ScNi2B2C (I4/mmm): calculated and measured properties

Lattice constant a: calculated: r2SCAN 3.362 Å; PBEsol 3.348 Å | experiment: 3.37 Å (powder)
Superconducting temperature: calculated: isotropic Eliashberg theory in PBEsol 12.8 K; anisotropic Eliashberg theory in r2SCAN 24.2 K; isotropic Eliashberg theory in r2SCAN 22.8 K; anisotropic Eliashberg theory in PBEsol 15.8 K | experiment: 15 K (LuNi2B2C type); 15.5 K (LuNi2B2C type)
Band gap: calculated: HSE06 0.00 eV; PBEsol+DMFT 0.00 eV; LDA 0.00 eV; PBEsol+SOC 0.00 eV; r2SCAN+rVV10 0.00 eV; PBEsol 0.00 eV; vdW-DF3-opt2 0.00 eV; optB86b-vdW 0.00 eV; LDA (VWN) 0.00 eV; r2SCAN 0.00 eV | experiment: 0 eV (a metal, no gap)
Lattice constant c: calculated: r2SCAN 10.61 Å; PBEsol 10.57 Å | experiment: 10.68 Å (298 K, metastable phase); 10.703 Å (powder)